{"formula": "Ca1 O4 Sn1 Sr1", "sg": "Pmc21", "xc": "GW (G0W0 from HSE06)", "theoretical band gap [eV]": 5.01}
{"formula": "PSN", "sg": "P4/mmm", "case": "in the Pb2AlNbO6 lattice", "xc": "BEEF-vdW", "theoretical band gap [eV]": 1.23, "lab value": "unstrained Pb2ScNbO6 (alloy, Pm-3m): band gap 3.2 eV (optical absorption edge)"}
{"formula": "Cu8 Ni1 Ru3", "sg": "P-3m1", "xc": "HSEsol", "theoretical band gap [eV]": 0.00}
{"formula": "Ga2 N3 Sc1", "sg": "Imm2", "case": "in the ScIn2N3 lattice", "xc": "DD-RSH-CAM", "theoretical band gap [eV]": 2.48}
{"formula": "As1 Cu1 O4 Pb1", "sg": "P-1", "case": "+1.5% (001) biaxial strain, out-of-plane dimension fixed", "xc": "DD-r2SCANH", "theoretical band gap [eV]": 4.10}
{"formula": "MgZnO2", "sg": "Pmmn", "xc": "vdW-DF-C09", "theoretical band gap [eV]": 2.41, "lab value": "MgZnO2 (alloy, P63mc): band gap 4.5 eV (film)"}
{"formula": "ordered Sr0.5Ca0.5Te", "sg": "P4/mmm", "xc": "r2SCAN-L", "theoretical band gap [eV]": 1.97}
{"formula": "Mo1 N2 Ti2 V1", "sg": "Imm2", "xc": "HISS+SOC", "theoretical band gap [eV]": 0.00}